Computed values

1. Al2SeS, Sb substituting for Se in a sheet, 1 in 9: PBE calculated widest gap near the Fermi level 1.254 eV, calculated gap between filled and empty levels 0.000 eV
2. Mg2GeSiO6 (R3, rhombohedral), neutral vacancy on the germanium sublattice, simulation box of 40 atoms: LDA calculated widest gap near the Fermi level 3.384 eV, calculated gap between filled and empty levels 0.000 eV
3. CaZnO2 (P-4m2, tetragonal), tin-on-zinc substitution, 1/8 substitution: HSE06@PBE (remark: doubtful) calculated widest gap near the Fermi level 1.388 eV
4. carbon (C), substitutional boron in a sheet, biaxial strain ε_∥ = +2%, B doping level 12.5%: HSE06 (remark: doubtful) calculated widest gap near the Fermi level 0.669 eV, net spin moment of the cell 0.125 μB, largest spin moment on one atom 0.031 μB
5. alpha-germanium selenide: rVV10 calculated widest gap near the Fermi level 0.809 eV, calculated gap between filled and empty levels 0.809 eV; vs experimental value: band gap = 1.1 eV (orthorhombic distorted rocksalt)
6. Na3BiSe4 (I-43m): rSCAN calculated widest gap near the Fermi level 1.944 eV, calculated gap between filled and empty levels 0.297 eV
7. Ga2Al2P3As (Amm2, orthorhombic), cadmium-on-aluminum substitution (next to 4 P), doped with 12.5% cadmium: LDA calculated widest gap near the Fermi level 1.127 eV, calculated gap between filled and empty levels 0.000 eV
8. MoWO6 (P4mm, tetragonal): HSE06@PBE calculated widest gap near the Fermi level 1.775 eV, calculated gap between filled and empty levels 1.775 eV
9. α-cristobalite SiO2 (P41212): HSE06@PBE calculated widest gap near the Fermi level 7.404 eV, calculated gap between filled and empty levels 7.404 eV; vs experimental value: SiO2 (amorphous, fused silica): band gap = 9.0 eV (298 K)
10. Mg2TiGeO6 (R3, rhombohedral), bismuth-on-magnesium substitution (site 1 of 2), 1/8 substitution: PBE (remark: doubtful) calculated widest gap near the Fermi level 2.291 eV
11. B1 cesium fluoride, barium-on-cesium substitution, 1/16 substitution: LDA calculated widest gap near the Fermi level 4.876 eV, calculated gap between filled and empty levels 0.000 eV; vs experimental value: undoped CsF (NaCl structure, Fm-3m): band gap = 9.8 eV
12. chalcopyrite copper aluminum diselenide (I-42d, tetragonal), neutral vacancy on the selenium sublattice, simulation box of 32 atoms: vdW-DF-cx calculated widest gap near the Fermi level 1.308 eV, calculated gap between filled and empty levels 1.308 eV; vs experimental value: undoped CuAlSe2 (I-42d): band gap = 2.6 eV
13. InGa2Al3N6 (Cm, monoclinic): HSE06@PBE calculated widest gap near the Fermi level 3.139 eV, calculated gap between filled and empty levels 3.139 eV
14. Nowotny–Juza lithium zinc nitride, neutral nitrogen self-interstitial, simulation box of 48 atoms: revTPSS calculated widest gap near the Fermi level 0.318 eV, calculated gap between filled and empty levels 0.000 eV; vs experimental value: undoped LiZnN (F-43m): band gap = 1.91 eV (at an unstated temperature)
15. InGa4As5 (I-4, tetragonal): PBEsol calculated widest gap near the Fermi level 0.227 eV, calculated gap between filled and empty levels 0.227 eV; vs experimental value: Ga0.8In0.2As (alloy, F-43m): band gap = 1.13 eV (film, 300 K, direct; epitaxial single crystal on (100) GaAs, n = 1e17-1e18 cm-3, electroreflectance)
16. Hf2GeSiO8 (I-4m2, tetragonal), neutral vacancy on the hafnium sublattice (site 1 of 2), simulation box of 36 atoms: PBE (remark: doubtful: the cell, or its vacuum, may be too small for this result) calculated widest gap near the Fermi level 3.376 eV, calculated gap between filled and empty levels 1.048 eV